With rVV10, we obtain for C6H6Cl6FeO9Ru2 [P-1, no. 2] (under an applied pressure of 0.5 GPa) a V/N of 15.3 Å³ per atom. Experimentally, C6H6Cl6FeO9Ru2 (P-1) at ambient pressure has a volume of 16.04 Å³/atom (120 K, diffraction). With rMS-RPBEl, we obtain for gallium (Ga) [Pm-3n, no. 223] a V/N of 18.2 Å³ per atom. Experimentally, Ga (Cmcm) has a volume of 18.63 Å³/atom (220 K, diffraction). With HSE06, we obtain for TlCs2Cl5 [I4mm, no. 107] a V/N of 38.6 Å³ per atom. In the lab, TlCs2Cl5 (Pnma) shows a volume of 32.49 Å³/atom (diffraction). Calculations on rock-salt HgS [Fm-3m] with PBEsol yield a V/N of 20.4 Å³ per atom. As measured, HgS (F-43m) has a volume of 25.05 Å³/atom (diffraction). Calculations on body-centered cubic silver phosphate (uniaxial [001] strain of +1.6%) with r2SCAN yield a V/N of 13.7 Å³ per atom. Measurements on unstrained Ag3PO4 (P-43n) find a volume of 13.68 Å³/atom (diffraction). Calculations on LiBSe2 [I-42d] with r2SCAN yield a V/N of 17.7 Å³ per atom. Calculations on Zr4N5 [I4/m, no. 87] (+0.8% isotropic strain within the (001) plane) with PET-OMAD-S (machine-learned potential) yield a V/N of 12.9 Å³ per atom. Calculations on URbO3 [Pm-3m, no. 221] with r2SCANh yield a V/N of 16.1 Å³ per atom. In the lab, it shows a volume of 16.15 Å³/atom (diffraction).